Simulation summary

Compound  Space group  Functional  net magnetic moment μ [Bohr magnetons per atom]  experiment
silver copper chloride (Ag3CuCl8)  No. 12  r²SCAN+U+rVV10  0.0  -
lithium manganese chromium oxide (Li3Mn3CrO8)  No. 12  r²SCAN+U  0.0  -
intermetallic Sc6Mn2Sn  No. 71  DFT (r2SCAN)  0.0  -
Cs5PdO2Se  P4/mmm  r²SCAN+rVV10  0.1  -
Ba2MgMo4O10(SeO3)4  No. 1  r²SCAN+U  0.1  -
intermetallic Y8Mg  No. 69  DFT (r2SCAN)  0.0  -
potassium magnesium neptunium chloride (KMgNpCl6)  No. 163  r²SCAN+rVV10  0.4  -
vanadium iodide (VI3)  No. 15  r²SCAN+U+rVV10  0.0  VI3 (R-3): saturation moment per atom = 0.3 μB (magnetization)
Rb3Pa2Se5Cl2  No. 139  r²SCAN+rVV10  0.0  -
Ba2HTeO6  No. 1  DFT (r2SCAN)  0.0  -
Cu2PuS3  P21/m  r²SCAN+rVV10  0.7  -
intermetallic YMg2Ni9  No. 166  DFT (r2SCAN)  0.3  -
CeIr2Si  I41/amd  DFT (r2SCAN)  0.0  -
copper manganese bromide (CuMn5Br12)  No. 12  r²SCAN+U+rVV10  0.0  -
intermetallic Ti4CuZn  No. 123  DFT (r2SCAN)  0.0  -
barium uranium neptunium oxide (Ba2UNpO6)  No. 2  r²SCAN+U  0.5  -
intermetallic Ca3Co4Sn4  No. 217  DFT (r2SCAN)  0.0  -
intermetallic VMoPd4  No. 47  DFT (r2SCAN)  0.0  -
PbCuPuS3  P21/m  DFT (r2SCAN)  0.8  -
zirconium cobalt silicide (Zr2Co3Si5)  No. 72  DFT (r2SCAN)  0.0  -
intermetallic Ba3LaCd4  No. 123  DFT (r2SCAN)  0.0  -
sodium lithium titanium chloride (NaLi2TiCl6)  No. 1  r²SCAN+U  0.1  -
intermetallic La4NiAu  No. 11  DFT (r2SCAN)  0.0  -
(O2)Bi2F6  No. 64  r²SCAN+rVV10  0.0  -
intermetallic Hf2ZrFe  No. 63  DFT (r2SCAN)  0.0  -
strontium titanium oxide (Sr5Ti5O13)  No. 2  r²SCAN+U  0.0  -
intermetallic EuAg4In8  No. 139  DFT (r2SCAN)  0.0  -
Ra2CuHgO4  P4/mmm  r²SCAN+U  0.0  -
Ca2MnGeO6  P21/c  r²SCAN+U  0.3  -
rubidium cadmium manganese bromide (Rb3Cd2MnBr9)  No. 164  r²SCAN+U+rVV10  0.0  -
intermetallic Ni5Pt4  No. 139  DFT (r2SCAN)  0.7  -
lithium iron oxide (LiFe3O4)  No. 2  r²SCAN+U  0.0  -